First-principles data

r2SCAN gives Cu3Au-type InNi₃ (AFM, alternating (111) planes) (remark: doubtful: the run may have ended in a false, metastable or unconverged electronic or spin state) a mean atomic volume of 12.7 Å^3/atom.
r2SCAN predicts that Bi₄Y₂O₉ (C2/m) has a mean atomic volume of 15.5 Å^3/atom.
PBEsol gives CaCoF6 (R-3m) (remark: doubtful) a mean atomic volume of 11.2 Å^3/atom.
PET-OMat-S (machine-learned potential) gives YVNi4 (F-43m) (remark: not the ground state) a mean atomic volume of 13.8 Å^3/atom.
PBEsol predicts that NiAlMo₈Ti₂ (P1̄) (at 3 GPa) has a mean atomic volume of 14.7 Å^3/atom.
PBEsol gives Ga4BNAs4 (Imm2) a mean atomic volume of 18.4 Å^3/atom.
r2SCAN-L gives Au₂InSb (P4/mmm) a mean atomic volume of 23.6 Å^3/atom.
CHGNet 0.3.0+D3(BJ) (machine-learned potential) predicts that beta-O (R-3m) (remark: doubtful: it relaxed to a cell whose proportions differ from the given one's by over 8%) has a mean atomic volume of 21.0 Å^3/atom.
PBEsol gives Ru2SiGe (P21) a mean atomic volume of 13.5 Å^3/atom.
HISS gives Sn₄Ca₂Se₃S₃ (P2/m) a mean atomic volume of 25.8 Å^3/atom.
r2SCAN gives Nb₂MgO₆ (P3̄1m) a mean atomic volume of 11.6 Å^3/atom. Experimentally, Nb2MgO6 (Pbcn) has a volume of 11.31 Å³/atom (diffraction).
r2SCAN gives ZnMgSSe (R3m) a mean atomic volume of 22.7 Å^3/atom.
PBEsol predicts that Pt₃MoSi₅ (P3m1) has a mean atomic volume of 16.1 Å^3/atom.
PET-OMat-S (machine-learned potential) predicts that Mo₂V₅ (I4/mmm) has a mean atomic volume of 14.1 Å^3/atom.
PBEsol gives Al₄GaIn₃SbAs₇ (Pm) (+1.2% (100) biaxial strain) a mean atomic volume of 25.9 Å^3/atom.
r2SCAN+D3(BJ)-ATM gives C₂H₆N₁₀S₂ (P1̄) a mean atomic volume of 10.5 Å^3/atom.